DFT results

Within SOGGA, NdCuGa3 [I4mm, tetragonal] is found to have a computed band gap of 0.0 eV.
Hg_Au in CaAu2In [Fm-3m, cubic] (1 in 16) was studied in DFT-LDA (remark: doubtful: it includes the strain energy of another functional's geometry), where its substitution energy equals 0.1 eV.
Within HSEsol+SOC, the (0 1 0) facet of LuYO4 [Cm, monoclinic] (3.6 Å film) is found to have a computed band gap of 4.1 eV.
Within HSE06 hybrid DFT, an atomically thin sheet of FeCoTe4 [P2/m, monoclinic] (2 layers) is found to have a magnetic moment of 0.3 μB/atom.
Nb2MoNi [P4/mmm, tetragonal] was studied in DFT (PBEsol), where its volume equals 15 Å³/atom.
Within r²SCAN+SOC, neutral Ti_i in Zr2TiN [Immm, orthorhombic] (36-atom cell, from the pure elements) is found to have a formation energy of 4.0 eV.
Within DFT (PBEsol), the (001) surface of WPt2 [Cmcm] (11.3 Å film) is found to have a work function of 5.4 eV.
Sr3V2O8 [R-3m] was studied in r2SCAN meta-GGA, where its lattice constant a equals 5.609 Å and its lattice constant c equals 20.12 Å. Experiment gives Sr3V2O8 (R-3m) a = 5.619, c = 20.105 Å (powder, 295 K, combined X-ray and neutron Rietveld refinement).
Within DFT-LDA, a neutral Zr interstitial in MgZr3C2 [P63/mmc] (36-atom cell, from the pure elements) (remark: doubtful: it includes the strain energy of another functional's geometry) is found to have a formation energy of 0.6 eV.
The (11-20) surface of SrLaCu2Sb2 [P-3m1] (4.4 Å film) was studied in HSE06 hybrid DFT, where its work function equals 3.0 eV.
Zn substituting for Mg (5-fold site) in Mg5Si3 [I4/mcm] (1 in 40) was studied in DFT (PBEsol), where its lattice constant a equals 6.737 Å, its lattice constant c equals 13.45 Å and its change in volume per atom equals -0.263 %.
BaLaNO [R3m, rhombohedral] was studied in vdW-DF, where its electron effective mass equals 0.68 m_e.
Within DFT (PBEsol), a neutral Ir-on-Sc antisite in Sc2HfIr9 [P4/mmm] (24-atom cell, from the pure elements) is found to have a formation energy of 2.0 eV.
Within PBEsol+DMFT, Fe5B2Ga [I4/mcm, tetragonal] is found to have a largest lasting moment of a d shell in the paramagnet of 1.339 μB, a largest instantaneous moment of a d shell of 2.117 μB and a mass enhancement of the quasiparticles of 3.091.
A neutral Ag-on-Sc antisite in Sc2AgAl2 [P4/mbm] (30-atom cell) was studied in DFT-LDA, where its density of states within about 0.4 eV of the Fermi level equals 0.702 states/eV per atom.
Si_P in KH2PO4 [Fdd2, orthorhombic] (1 in 4) was studied in PBEsol+SOC, where its net spin moment of the cell equals 1 μB, its largest spin moment on one atom equals 0.374 μB and its largest orbital moment on one atom, in size equals 0.005 μB.